formula, symmetry, case, theory, calculated energy gap [eV], measured
Ru3Ga, Fm-3m, -, HSE12s, 0.00, -
Gd3YO4F4, Cm, -, HSE, 6.31, -
NaAlAsH, P63mc, "+2% uniaxial strain along [11-20], other dimensions held", GW (G0W0 from r²SCAN), 3.04, -
HfNbV2C4, P2/m, on the lattice of HfNbTi2C4, HSEsol+SOC, 0.00, -
ZnTe, F-43m, +3% shear strain between [110] and [001], HSE, 2.12, unstrained ZnTe (F-43m): band gap 2.28 eV (298 K)
Ra2MgF6, I4/mmm, -, r²SCAN, 7.38, -
Ar, Pm-3n, -, HSE06+D3, 9.97, "Ar (fcc, Fm-3m): band gap 14.19 eV"
SrLaInSn, F-43m, -, HSE, 0.00, -
Na2BrCl, P4/nmm, 2 + 2 superlattice, HSE, 5.69, -
CdO, Cmc21, -, DFT-LDA, 0.00, "CdO (Fm-3m): band gap 0.84 eV (100 K, thermoreflectance)"
PbTiS2Se2, P3m1, on the lattice of SnTiS2Se2, PBEsol+DMFT, 0.00, -
Ti2Ge3C5, R3m, -, HSE, 1.45, -